With r²SCAN+rVV10, we obtain for SrPbTe2 (I41/amd) a bulk modulus K of 40 GPa.
Calculations on θ-Al$_{2}$O$_{3}$ (C2/m) with DFT (r2SCAN) yield a bulk modulus K of 205 GPa. In the lab, Al2O3 (R-3c) shows a bulk modulus of 253.5 GPa (295 K, Voigt-Reuss-Hill average of measured elastic constants).
Calculations on As1 Bi1 Te3 (P2$_{1}$/m) with r²SCAN+rVV10 yield a bulk modulus K of 30 GPa.
Calculations on ordered Mg$_{0.25}$Cd$_{0.25}$Zn$_{0.5}$Se (I$\bar{4}$2m) with r²SCAN+rVV10 yield a bulk modulus K of 59 GPa.
Calculations on As3 Cs1 In2 Zn1 (P4$_{2}$/mmc) with r²SCAN+rVV10 yield a bulk modulus K of 49 GPa.
Calculations on Ba3 Be2 Si3 Zn1 (P$\bar{6}$2m) with DFT (r2SCAN) yield a bulk modulus K of 50 GPa.
Calculations on O12 Pb1 Rb2 W3 (R32) with DFT (r2SCAN) yield a bulk modulus K of 87 GPa.
With DFT (r2SCAN), we obtain for B5 Hf2 Na1 (R$\bar{3}$m) a bulk modulus K of 111 GPa.